antifluorite Mg2Pb: calculated and measured properties

Poisson's ratio
- lab: 0.21
- calculated, HSE06+D3: 0.208
- calculated, DFT (PBE): 0.235
- calculated, B3LYP: 0.194
- calculated, DFT (PBEsol): 0.256
- calculated, revTPSS: 0.242
- calculated, DFT (LDA): 0.245
- calculated, DFT (r2SCAN): 0.192
- calculated, PBE0: 0.197
- calculated, hybrid DFT (HSE06): 0.198
- calculated, revPBE: 0.228
- calculated, AM05: 0.253
- calculated, SevenNet-0 (machine-learned potential): 0.316
- calculated, WC: 0.249
- calculated, BEEF-vdW: 0.228

Volume
- lab: 26.38 Å³/atom (293 K, diffraction)
- calculated, DFT (PBE): 27.59 Å³/atom
- calculated, PBEsol, at 300 K with vibrations, on the crystal relaxed again in that: 27.16 Å³/atom
- calculated, MACE-MPA-0 (a learned potential that was trained on PBE), at its own relaxed structure and not DFT's: 27.54 Å³/atom
- calculated, r2SCANh: 26.31 Å³/atom
- calculated, PET-OMATPES (a learned potential that was trained on r2SCAN), at its own relaxed structure and not DFT's: 26.55 Å³/atom
- calculated, DFT (PBEsol): 26.53 Å³/atom
- calculated, revTPSS: 26.79 Å³/atom
- calculated, MACE-MPA-0 (machine-learned potential): 27.54 Å³/atom
- calculated, DFT (r2SCAN): 26.48 Å³/atom
- calculated, PBE0: 26.53 Å³/atom
- calculated, PET-OMat (a learned potential that was trained on PBE), at its own relaxed structure and not DFT's: 27.53 Å³/atom
- calculated, hybrid DFT (HSE06): 26.61 Å³/atom
- calculated, DFT (LDA): 25.57 Å³/atom
- calculated, revPBE: 28.36 Å³/atom

Melting point
- lab: 550 °C, or 823 K (cubic)
- lab: 822.6 K
- lab: 551 °C, or 824 K
- calculated, DFT (r2SCAN): 879.5 K